DFT results

Crystal & Symmetry & Case & observed & Theory & Average volume per atom [A^3/atom] \\
\hline
Al$_2$PSb & P3m1 & under an applied pressure of 2 GPa & - & PBEsol+D3 & 23.5 \\
Zr$_4$Al$_7$B & P-6m2 & - & - & HSE06 & 17.1 \\
CsLiZnS2 & I-4m2 & - & - & WC & 22.3 \\
Bi$_3$InSe$_3$Te$_3$ & R3m & - & - & r2SCAN+rVV10 & 31.1 \\
GaAl2N2P & I-4m2 & - & - & r2SCAN & 13.6 \\
InB$_3$N$_4$ & P-43m & under an applied pressure of 6 GPa & - & PBEsol & 7.8 \\
Ti$_2$Cu$_2$C & R-3m & - & - & r2SCAN & 12.9 \\
zinc-blende indium nitride & - & (110) in-plane biaxial strain of -4.5% & unstrained InN (P63mc): volume = 15.39 Å³/atom (diffraction) & HSE06 & 14.6 \\
MgHg$_2$ZnSe$_4$ & R3m & under uniaxial strain of +2.4% in the [0001] direction & - & rVV10 & 28.5 \\
La$_3$CuAl$_3$Si$_2$ & P-62m & - & - & LDA & 20.8 \\
KNa$_2$PO$_3$S & Cm & - & - & SevenNet-l3i5 (machine-learned potential) & 17.2 \\
SiGe & R-3m & (0001) in-plane biaxial strain of -1.5% & - & MACE-MPA-0 (machine-learned potential) & 21.2 \\